Simulation summary

SrLuAuS3 (Cmcm) by HSE06 -> formation energy per atom -1.67 eV/atom
Hg3ZnS2Te2 (Pmm2) by PBEsol+D3(BJ) (remark: doubtful: it includes the strain energy of another functional's geometry) -> formation energy per atom -0.19 eV/atom
RbIBr2 (P6_3/mmc) by BEEF-vdW (remark: doubtful: it relaxed to a cell whose proportions differ from the given one's by over 8%) -> formation energy per atom -1.16 eV/atom
RbAuSeSO8 (P1) by r2SCAN -> formation energy per atom -1.06 eV/atom
LaZn2GaAl (Imm2) by AM05 (remark: doubtful: it includes the strain energy of another functional's geometry) -> formation energy per atom -0.48 eV/atom
VTaCN (P-6m2) by BEEF-vdW -> formation energy per atom -0.63 eV/atom
SnSi7Ge2 (Cm) by PBEsol -> formation energy per atom 0.05 eV/atom
Cu2In (I4/mmm) by HSE06 (remark: doubtful: it includes the strain energy of another functional's geometry) -> formation energy per atom -0.04 eV/atom; vs experiment: Cu2In (η, P63/mmc): formation enthalpy -24 kJ/mol, or -0.0829 eV/atom
B3 CaO by RPA@r2SCAN -> formation energy per atom -2.95 eV/atom; vs experiment: CaO (lime, Fm-3m): formation enthalpy -635.09 kJ/mol (298 K, calorimetry)
CaMgK2I6 (Pm) by rVV10 -> formation energy per atom -1.69 eV/atom
Hf3Ru2Fe (P4/mmm) by MACE-MPA-0 (machine-learned potential) -> formation energy per atom -0.64 eV/atom
K3Cu3P2 (R-3m) by PET-OMAD-S (machine-learned potential) -> formation energy per atom -0.30 eV/atom
Zr5MoSi4 (P4/m) by r2SCAN+SOC -> formation energy per atom -0.88 eV/atom
Pt2PdGa (P4/mmm) by TM -> formation energy per atom -0.42 eV/atom
RbHgAuS2 (Cmme) by WC (remark: doubtful: it includes the strain energy of another functional's geometry) -> formation energy per atom -0.50 eV/atom
Zn2OS (I-42d) by MACE-MPA-0+D3(BJ) (machine-learned potential) -> formation energy per atom -1.17 eV/atom
MgYNO (P4/mmm) by RPA@r2SCAN -> formation energy per atom -2.33 eV/atom
In6As5N (P31m) by PBEsol+D3(BJ) (remark: doubtful: it includes the strain energy of another functional's geometry) -> formation energy per atom -0.12 eV/atom
LaYGe2 (Amm2) by r2SCAN -> formation energy per atom -0.93 eV/atom
Ca2Pd2Li (Immm) by vdW-DF-cx (remark: doubtful: it includes the strain energy of another functional's geometry) -> formation energy per atom -0.56 eV/atom
Pb2GeSi (P3m1) by OFR2 (remark: doubtful: it includes the strain energy of another functional's geometry) -> formation energy per atom 0.33 eV/atom
Na3LuBr6 (R3) by PET-MAD-S 1.6+D3(BJ) (machine-learned potential) -> formation energy per atom -2.09 eV/atom
Nb4C3 (I4/mmm) by HSE06 (remark: doubtful: it includes the strain energy of another functional's geometry) -> formation energy per atom -0.67 eV/atom
chalcostibite CuSbS2 (Pnma) by r2SCAN+D3(BJ) -> formation energy per atom -0.38 eV/atom; vs experiment: formation enthalpy -126.9 kJ/mol (powder, 298 K, EMF with a Cu+ solid electrolyte)